First-principles data

SnPtS4 [P2/m], under biaxial strain of +2% in the (100) plane / r²SCAN+rVV10 / theoretical lowest direct band-gap energy E_dir: 1.014 eV
wurtzite AlN [P63mc], under biaxial strain of +0.8% in the (10-10) plane / PBE+D3(BJ) / theoretical lowest direct band-gap energy E_dir: 4.174 eV; vs observed: unstrained AlN (wurtzite, P63mc): band gap = 6.2 eV (300 K, direct)
monoclinic AlNbO4 [C2/m] / r²SCAN / theoretical lowest direct band-gap energy E_dir: 4.258 eV
NaBiTi2O6 [P4mm] / GW (G0W0@PBE) / theoretical lowest direct band-gap energy E_dir: 4.179 eV; vs observed: Bi0.5Na0.5TiO3 (rhombohedral perovskite, R3c): band gap = 3.3 eV
ordered Hf0.4Zr0.6O2 [C2/m], under +1.5% shear between [001] and [010] / GGA-PBEsol / theoretical lowest direct band-gap energy E_dir: 3.589 eV
SnSSe [P3m1], on the lattice of ZrSSe / HSE06@PBE / theoretical lowest direct band-gap energy E_dir: 2.137 eV
marcasite-type FeP2 [Pnnm] / GW (G0W0@PBE) / theoretical lowest direct band-gap energy E_dir: 0.957 eV
orthorhombic BaTiO3, under biaxial strain of +1.5% in the (001) plane / GW (G0W0@PBE) / theoretical lowest direct band-gap energy E_dir: 4.463 eV; vs observed: unstrained BaTiO3 (tetragonal, P4mm): smallest direct gap = 3.13 eV (single crystal, 298 K, from k^2 extrapolation, optical absorption edge)
CdSnO3 [Pnma] / PBE0 / theoretical lowest direct band-gap energy E_dir: 3.293 eV; vs observed: band gap = 3.0 eV (powder)
ordered HfS1.5Se0.5 [P3m1] / PBE+D3(BJ) / theoretical lowest direct band-gap energy E_dir: 1.351 eV
HfPtS4 [P2/m] / GW (G0W0@PBE) / theoretical lowest direct band-gap energy E_dir: 1.493 eV
tausonite (SrTiO3), under biaxial strain of +1.6% in the (001) plane / GW (G0W0@PBE) / theoretical lowest direct band-gap energy E_dir: 3.443 eV; vs observed: unstrained SrTiO3 (cubic perovskite, Pm-3m): smallest direct gap = 3.75 eV